DFT results

When hollandite RbRu₄O₈ is calculated with r2SCAN+rVV10, the formation energy is -1.30 eV per atom.
We ran HSE06 on Cs3Sb7 (P21/m) and found that its calculated band gap is 1.20 eV.
We ran PBE on GaZr₅O₈ (P4̄m2) and found that its formation energy is -2.90 eV per atom.
When KPdI₃ (P2/m) is calculated with r2SCAN, the net magnetic moment is 0.00 μB per atom.
When Rb₂PH₂ (Cm) is calculated with an optimally tuned hybrid with spin-orbit coupling, the calculated band gap is 3.03 eV.
We ran r2SCAN+rVV10 on ordered Cs₀.₅K₀.₅F (Fd3̄m) and found that its volume is 22.1 Å³ per atom.
When Zr₂Cu₇ (C2/m) is calculated with r2SCAN, the net magnetic moment is 0.00 μB per atom.
When LiNbCoAl4 (P4/mmm) (no spin) is calculated with r2SCAN, the formation energy is -0.33 eV per atom.
We ran PBE on Li₂V₅F₁₂ (P2) and found that its volume is 11.5 Å³ per atom.
We ran r2SCAN on BaBOF3 (P21/c) and found that its volume is 12.9 Å³ per atom. In the lab, BaBOF3 (P21/c) shows a volume of 12.93 Å³/atom (296 K, diffraction).
When Ca₄AgZn₄ (I4/mmm) is calculated with r2SCAN, the formation energy is -0.24 eV per atom.
When FeSe (I4̄m2) is calculated with r2SCAN+rVV10, the formation energy is -0.26 eV per atom. In experiments on FeSe (phase not stated), the formation enthalpy is -16.5 kcal/mol (298 K, precipitated).
We ran r2SCAN on Li₂CoH₇ (Fmm2) and found that its Bader charge of H is -0.29 e.
When PbMgF₆ (R3̄) is calculated with r2SCAN+rVV10, the density is 5.47 g/cm³, the energy above competing phases is -23 meV/atom and the cohesive energy is 4.07 eV/atom.
When LaLuO₃ (P3m1) is calculated with r2SCAN, the net magnetic moment is 0.00 μB per atom.
We ran PBEsol on ScSn₂NbO₆ (R3m) and found that its density is 5.75 g/cm³.
When Ce₂Rh₆B (Fm3̄m) (ISPIN = 1) is calculated with r2SCAN, the density is 10.87 g/cm³, the cohesive energy is 6.00 eV/atom and the states at Fermi level is 0.92 per eV per atom.
We ran r2SCAN on Re₂OsC (P3̄m1) and found that its volume is 12.2 Å³ per atom.
When MgZn2AsP (P3m1) is calculated with r2SCANh, the calculated least direct gap is 1.86 eV, the density is 4.78 g/cm³ and the energy above competing phases is 6 meV/atom.
We ran r2SCAN+rVV10 on Li₂HgSBr₂ (Cmc2₁) and found that its net magnetic moment is 0.00 μB per atom.
When ordered Zr₀.₅Ti₀.₅F₃ (Fm3̄m) is calculated with r2SCAN, the volume is 17.3 Å³ per atom. When it is measured, the volume is 17.29 Å³/atom (diffraction).
We ran r2SCAN+rVV10 on AgSbF₉ (P1) and found that its volume is 13.3 Å³ per atom.
When RbNbO3 (Pm-3m) is calculated with r2SCAN, the bulk modulus is 191 GPa.
We ran r2SCAN on YMnRuO₆ (P3̄1c) and found that its formation energy is -2.23 eV per atom.
We ran r2SCAN on BaReO4Br (Pmn21) and found that its volume is 19.6 Å³ per atom.
We ran r2SCAN on TiPtBe (Pnma) and found that its density is 10.25 g/cm³, its cohesive energy is 5.49 eV/atom and its states at Fermi level is 0.60 per eV per atom.
We ran r2SCAN+U on Na₃BiCo₂W₂O₁₂ (P1) and found that its formation energy is -1.83 eV per atom.
We ran r2SCAN+rVV10 on Fe₂CrO₄F₂ (P4₂/mnm) and found that its volume is 10.1 Å³ per atom.
When CoPd (R3̄m) is calculated with r2SCAN, the volume is 13.1 Å³ per atom.
We ran r2SCAN+U fit to orders, Monte Carlo on CsFeF₄ (P4/mmm) and found that its Néel temperature by the fit to orders is 203 K. Experiment gives CsFeF4 (P4/nmm) a Néel temperature of 160 K.
When NiMnAc₂O₆ (I4/m) is calculated with r2SCAN+U, the volume is 12.2 Å³ per atom.
We ran PBE on ScTiSi (Pnma) and found that its volume is 18.1 Å³ per atom.